Simulation summary

HfSnSSe3 (P3m1), at 1.5 GPa; HSE; calculated smallest direct gap: 1.693 eV
Hg4At3Br5 (Cm); r²SCAN+D3(BJ); formation energy: -0.63 eV per atom
MgPb2Br5Cl (Cm); PET-OMat-S (machine-learned potential); volume: 33.7 Å³ per atom
MoSnO4 (P213); GGA-PBEsol; static dielectric constant: 19.8
BaMgO2 (P3121); HSE; calculated band gap: 4.77 eV
Mo4AlGeC2 (P-6m2); r²SCAN+SOC; volume: 13.3 Å³ per atom
ZrPtGe (P63mc); SCAN; density of states within about 0.2 eV of the Fermi level: 0.240 states/eV per atom
ScSn2 (Cmcm); r²SCAN; density of states within about 0.2 eV of the Fermi level: 0.436 states/eV per atom
PtRh3 (Cmmm), on the lattice of PtPd3; GGA-PBEsol; lowest optical phonon at the zone centre (negative if imaginary): 111.5 cm⁻¹
SrCdZn2In (Imm2); AM05; formation energy: -0.17 eV per atom
Ta2AgGa5 (P4/mmm); r²SCAN; density: 10.48 g/cm³; mean distance to the nearest neighbour: 2.729 Å; lattice constant a: 3.859 Å; lattice constant c: 8.708 Å; mean distance from the Ga site to its 12 nearest neighbours: 2.856 Å
Ti3WCN (Imm2); GGA-PBEsol; lowest optical phonon at the zone centre (negative if imaginary): 164.6 cm⁻¹; electron-phonon coupling constant λ: 0.324; electrons' mean free path at 300 K: 5.241 nm
HfNi2Si3 (P-4m2); GGA-PBEsol; volume: 14.6 Å³ per atom
ScAgSn (P-6m2), fixed ScAgGa cell; HSE; density of states within about 0.2 eV of the Fermi level: 0.387 states/eV per atom; mean Fermi velocity: 6.352 10⁵ m/s
CoAu (P4/nmm); GGA-PBEsol; formation energy: 0.14 eV per atom
Ga4PBiSb2 (R3m); r²SCAN; formation energy: -0.18 eV per atom
IrAl6Si2 (P-62m); r²SCAN; formation energy: -0.27 eV per atom
SrHfAu2 (P4/mmm); HSE; bulk modulus: 80 GPa
ordered NaMg0.5Hg0.5F3 (R3), [1-100] axis strained by +1%, remaining dimensions unchanged; revTPSS; calculated band gap: 3.18 eV
CuAl7 (P4/mmm); r²SCAN; resistivity from phonons at 300 K (in the basal plane): 3.952 μΩ cm; resistivity from phonons at 300 K (along c): 4.860 μΩ cm; electron-phonon coupling constant λ: 0.426; electrons' mean free path at 300 K: 15.73 nm
C54 TiGe2 (Fddd), +1% biaxial strain in the (100) plane; r²SCAN; longest distance from Ti to its first shell of neighbours: 2.908 Å; strain normal to the (100) plane: -0.452 %
rock-salt ScS, uniaxial strain ∥ [001]: -0.75%; M06-SX; calculated band gap: 0.00 eV [experimental value: unstrained ScS (Fm-3m): band gap 0 eV (metallic, no gap)]
RbHgGaF6 (P312); SevenNet-0 (machine-learned potential); elastic constant C44: 9.42 GPa; Poisson's ratio (Hill average): 0.326; longitudinal speed of sound in a polycrystal: 2.870 km/s; transverse speed of sound in a polycrystal: 1.460 km/s; elastic Debye temperature: 182.3 K
Nb2MoZn (P4/mmm), [110] axis strained by -2.25%, remaining dimensions unchanged; GGA-PBEsol; density of states within about 0.2 eV of the Fermi level: 0.488 states/eV per atom; energy relative to the unstrained cell: 8.269 meV/atom; uniaxial stress, positive in tension: -7.665 GPa